First-principles data

At the PBEsol level, SnAg$_2$RaS$_4$ in I222 shows a K$_0$ of 36 GPa.
At the r²SCAN level, PdZrGe in Pnma shows a K$_0$ of 160 GPa.
According to EAM (force field), Al$_2$Cu$_3$Ag in P3m1 has a K$_0$ of 109 GPa.
According to Stillinger-Weber (force field), ordered CdS$_{0.2}$Te$_{0.3}$Se$_{0.5}$ in Pm has a K$_0$ of 51 GPa.
At the MACE-MPA-0 (machine-learned potential) level, HfZnN$_2$ in I$\bar{4}$2d shows a K$_0$ of 106 GPa.
At the PBEsol level, CuWTi in P4/nmm shows a K$_0$ of 198 GPa.
At the PBEsol level, Sn$_2$Au$_5$Sb$_2$ in C2/m shows a K$_0$ of 82 GPa.
According to PBEsol, NbNi in P4/nmm has a K$_0$ of 209 GPa.
According to PBEsol, Zr$_2$HfCa$_3$N$_6$ in C2/m has a K$_0$ of 177 GPa.
According to PBEsol, Bi$_2$Mg$_6$N in Fm$\bar{3}$m has a K$_0$ of 52 GPa.
According to PET-OMat-S (machine-learned potential), InGa4P2N2Sb in Cm has a K$_0$ of 80 GPa.
According to r²SCAN, V$_2$ZrCaO$_8$ in I$\bar{4}$m2 has a K$_0$ of 149 GPa.
At the PBEsol level, CuNaRbAs in Ama2 shows a K$_0$ of 24 GPa.
At the MACE-MPA-0 (machine-learned potential) level, MgZn2P2 in P-3m1 shows a K$_0$ of 77 GPa.
According to PET-OMat-S (machine-learned potential), RhAg$_5$Ir$_8$ in Amm2 has a K$_0$ of 184 GPa.
At the PET-OMat-S (machine-learned potential) level, Al$_2$NiTi in P3m1 shows a K$_0$ of 112 GPa.
At the PBEsol level, Ni$_2$La$_3$Ge$_2$ in Immm shows a K$_0$ of 72 GPa.
At the PBEsol level, HfK$_2$H$_6$ in P$\bar{6}$2m shows a K$_0$ of 39 GPa.
At the PET-OMat-S (machine-learned potential) level, ordered GaP$_{0.25}$As$_{0.5}$Sb$_{0.25}$ in I$\bar{4}$ shows a K$_0$ of 58 GPa.
According to optPBE-vdW, NaCl-type YTe has a K$_0$ of 62 GPa. As measured, it has a bulk modulus of 67 GPa (powder, high-pressure energy-dispersive XRD).
At the SevenNet-l3i5 (machine-learned potential) level, In$_3$AgSb$_2$Te$_2$ in P$\bar{4}$m2 shows a K$_0$ of 37 GPa.
According to SOGGA, In$_3$As$_2$P in Cmc2$_1$ has a K$_0$ of 60 GPa.
According to MACE-MPA-0+D3(BJ) (machine-learned potential), Ag$_2$RbCl$_3$ in Immm has a K$_0$ of 25 GPa.
At the PBEsol level, NiPt$_2$Cr in P4/mmm shows a K$_0$ of 245 GPa.
At the SevenNet-0 (machine-learned potential) level, Ni$_7$Pt$_3$Fe$_4$ in P4/mmm shows a K$_0$ of 199 GPa.
According to PET-OMAD-S (machine-learned potential), AlAgPdHf in F$\bar{4}$3m has a K$_0$ of 141 GPa.
According to PBEsol, SnPt$_2$MgSr in I$\bar{4}$m2 has a K$_0$ of 91 GPa.
According to MACE-MPA-0 (machine-learned potential), Co$_3$Ru$_3$NbTa in P$\bar{4}$m2 has a K$_0$ of 254 GPa.
According to PET-MAD-S 1.6 (machine-learned potential), Ca$_4$Ba$_3$ in I4/mmm (remark: doubtful: it relaxed to a cell whose proportions differ from the given one's by over 8%) has a K$_0$ of 12 GPa.
According to PET-MAD-S 1.6 (machine-learned potential), AgHg2BSe4 in I-4 has a K$_0$ of 59 GPa.
At the PET-OMat-S+D3(BJ) (machine-learned potential) level, InGa2S2Se in Cm shows a K$_0$ of 25 GPa.
At the PET-OMAD-S (machine-learned potential) level, ordered CsCdBr$_{2.5}$Cl$_{0.5}$ in I4/mmm shows a K$_0$ of 30 GPa.